When Cs2NaInI4 (P2/m) is calculated with PBEsol, the isotropic aggregate V_S is 1.152 km/s and the Debye temperature derived from elastic moduli is 107.7 K. We ran MACE-MPA-0 (machine-learned potential) on TiNi2Ge (P63/mmc) and found that its mean atomic volume is 13.2 A^3/atom. We ran MS0 on CaYPt2 (P4/mmm) (+1.5% uniaxial strain along [001], other dimensions held) and found that its density of states N(E) averaged over approximately E_F ± 0.2 eV is 0.433 states/eV per atom, its elastic strain energy is 2.077 meV per atom and its applied uniaxial stress (σ > 0 for tension) is 1.815 GPa. When SrGe2 (R-3m) is calculated with HSE06 (remark: doubtful: it includes the strain energy of another functional's geometry), the E_f is -0.48 eV/atom. When SrCuO2 (Cmcm) is calculated with HSE06, the calculated band-gap energy is 0.00 eV. When it is measured, the optical gap is 1.42 eV (roughly, for light polarised along the Cu–O chains, at 300 K, by optical absorption and photoreflectance, on a single crystal). When Cs2PbBr4 (C2/m) (+2% biaxial strain in the (010) plane, other dimensions held) is calculated with TM, the calculated minimum direct band gap is 3.133 eV. We ran HSE03 on Zn3Pt6CoNi2 (C2/m) (remark: doubtful) and found that its net magnetization is 0.45 μ_B/atom. When In2SeS (Cm) (ε = +2% along [010], all other strain components zero) is calculated with HSE06+D3(BJ), the calculated minimum direct band gap is 2.057 eV. When Sc2ZnSnO6 (R3) (ε = +2% along [0001], all other strain components zero) is calculated with r²SCAN (remark: without LO-TO splitting), the ω_max(Γ) is 638 1/cm. When Mo2SnC (P-6m2) (using the Mo2GaC cell parameters) is calculated with r²SCAN, the density of states N(E) averaged over approximately E_F ± 0.2 eV is 0.708 states/eV per atom, the mean Fermi velocity ⟨v_F⟩ is 4.590 10⁵ m/s, the direction-averaged Drude plasma frequency is 6.026 eV, the in-plane Drude plasma frequency is 6.526 eV, the bare c-axis plasma frequency ω_p,c is 4.873 eV and the (ρλ)_avg over directions is 7.259 10⁻¹⁶ Ω m². When Ca2InIO6 (R3) is calculated with r²SCAN (remark: without LO-TO splitting), the ω_max(Γ) is 674 1/cm. When BiSBr (P21/m) (-1.6% biaxial strain parallel to (100)) is calculated with MACE-MPA-0+D3(BJ) (machine-learned potential), the wavenumber of the lowest-lying optical phonon at the Brillouin zone centre (negative if imaginary) is 39.46 1/cm. When hexagonal delafossite YCuO2 (-0.8% biaxial strain parallel to (10-10)) is calculated with PBEsol, the mean atomic volume is 14.9 A^3/atom. When NbOsSb (F-43m) is calculated with r²SCAN, the m_h* (harmonic average over directions) is 0.521 m_0. We ran HSE06 on In2AlP2As (P3m1) (+0.5% biaxial strain parallel to (0001)) and found that its calculated minimum direct band gap is 1.786 eV. When Li2BaCaAs2 (P-3m1) is calculated with PBEsol, the elastic stiffness coefficient c13 is 25.11 GPa, the elastic stiffness coefficient c33 is 67.36 GPa, the elastic stiffness coefficient c44 is 35.17 GPa, the polycrystalline Poisson's ratio ν (Hill average) is 0.197, the isotropic aggregate V_P is 4.610 km/s and the isotropic aggregate V_S is 2.833 km/s.